Sr-Ni-Cu compound Sr2NiCu [R3m] | PBEsol | cell parameter a 4.154 Å | lattice parameter c 23.09 Å | crystallographic density Dx 4.295 g/cm3 | average distance from each atom to its closest neighbor 2.742 Å
Fe-Pt-Ni compound Fe3PtNi2 [P3m1] | PBEsol (remark: without LO-TO splitting) | highest Γ-point phonon frequency 317 cm^-1
AlGa4P3As2 [R3m] | LDA | hole conductivity effective mass (directional harmonic mean) 0.160 m_e
Ni2Rh2AsP [P4mm] | PET-OMat-S (machine-learned potential) | elastic modulus C44 70.79 GPa | Hill-averaged Poisson ratio 0.341 | longitudinal sound velocity vl (polycrystalline) 5.729 km s⁻¹ | speed of sound (shear waves, polycrystal) 2.816 km s⁻¹ | elastic Debye temperature θD 403.1 K
Sc-Hf-Al compound ScHfAl4 [F-43m] | PBEsol | bulk modulus 109 GPa
RbC2N2Br [C2/m] | PBEsol | average distance from the Rb site to its 6 nearest neighbors 3.009 Å
Mo2STe3 [P-3m1], (0001) in-plane biaxial strain of -3%, no out-of-plane cell relaxation | rVV10 (remark: without LO-TO splitting) | highest Γ-point phonon frequency 393 cm^-1
FrTl2NbS4 (francium thallium niobium sulfide) [I-42m], -0.8% [110] uniaxial strain | PBEsol | low-frequency dielectric constant 15
Al2ScCNO [R-3m] | GW (G0W0@r2SCAN) | theoretical smallest direct gap 2.622 eV
MgZn2O3 (magnesium zinc oxide) [I4/mmm], at a pressure of 4.5 GPa | PBEsol | softest optical mode frequency at q = 0 (negative if unstable) 126.4 cm^-1 | average κL at room temperature 16.32 W/(m·K) | κ_lat ⊥ c at room temperature 17.75 W/(m·K) | average κL at room temperature (isotopically pure) 16.61 W/(m·K)
La3SnO [Pm-3m] | r²SCAN (remark: without LO-TO splitting) | highest Γ-point phonon frequency 346 cm^-1
Mg2Pt3As (magnesium platinum arsenide) [R-3m], at the lattice parameters of Mg2Ni3As | r²SCAN | softest optical mode frequency at q = 0 (negative if unstable) -91.77 cm^-1
HgLiAgSiS4 [I-4], at the lattice parameters of AgLiHgSiSe4 | mBJ | theoretical smallest direct gap 1.811 eV
CdHg4Se2Te3 [Imm2], +0.5% (010) biaxial strain | r²SCAN | E_strained − E_unstrained 0.337 meV/atom | average in-plane normal stress (+ tensile, − compressive) 0.328 GPa
CaSrGe2Se4 [P2/m], -2.4% (001) biaxial strain | HSE06 | theoretical electronic band gap 2.1 eV
Nb-Mo-W compound Nb2Mo5W [I4/mmm] | PET-MAD-S 1.6 (machine-learned potential) | average volume per atom 16 Å³/atom
Ti2InN [R3m], on the lattice of Hf2InN | HSE06 (remark: without LO-TO splitting) | highest Γ-point phonon frequency 488 cm^-1
BaO (barium oxide) [F-43m] | LDA | ΔE relative to the B1 phase 97.49 meV/atom
YAuAgAl [F-43m], on the lattice of YAuAgIn | r²SCAN | electronic density of states near the Fermi level (within about 0.2 eV) 0.385 states/eV per atom | Fermi velocity averaged over the Fermi surface 7.167 10⁵ m/s | Drude ħω_p (rms average over x, y and z) 5.112 eV | direction-averaged ρλ 14.64 10⁻¹⁶ Ω m²
SnZn2SiAs4 [I-42m], at a pressure of 1.5 GPa | HSE06 | theoretical electronic band gap 0.8 eV
MgHgTe2 (magnesium mercury telluride) [I-42d] | DD-RSH-CAM | theoretical electronic band gap 1.7 eV
Mo3SnS5Te3 [P3m1] | rVV10 | enthalpy of formation -0.5 eV/atom
RbLaHgBr6 [P312], at 1 GPa | PBEsol | average volume per atom 36 Å³/atom
CdTl4Sb4Se [R3m] | SevenNet-l3i5 (machine-learned potential) | softest optical mode frequency at q = 0 (negative if unstable) 15.04 cm^-1
Rb4SnP2 [R-3m] | PBEsol+D3(BJ) (remark: doubtful: it includes the strain energy of another functional's geometry) | enthalpy of formation -0.1 eV/atom
Ba2LuPO6 [Fm-3m], -0.8% biaxial strain in the (001) plane | HSE06 (remark: without LO-TO splitting) | highest Γ-point phonon frequency 792 cm^-1
Hf-Ta-Zn compound HfTaZn [Fmmm] | PBEsol | longitudinal sound velocity vl (polycrystalline) 4.224 km s⁻¹ | speed of sound (shear waves, polycrystal) 2.201 km s⁻¹ | elastic Debye temperature θD 283.5 K
Au2InGaO4 (gold indium gallium oxide) [Pmma] | r²SCAN | enthalpy of formation -1.2 eV/atom
ScAgSe2 (scandium silver selenide) [P2/m] | PBEsol | hole conductivity effective mass (directional harmonic mean) 0.285 m_e | shear modulus (VRH average) 20.93 GPa | VRH-averaged elastic modulus E 56.11 GPa | Hill-averaged Poisson ratio 0.341 | longitudinal sound velocity vl (polycrystalline) 3.914 km s⁻¹
B3 magnesium sulfide | r²SCAN | average volume per atom 23 Å³/atom; vs experimental value: MgS (Fm-3m): volume = 17.61 Å³/atom (diffraction)
CaMoB4 [P6/mmm] | r2SCAN-L | electronic density of states near the Fermi level (within about 0.2 eV) 0.211 states/eV per atom
ScVO4 (scandium vanadate) [P2/c], at a pressure of 3 GPa | PBEsol | low-frequency dielectric constant 29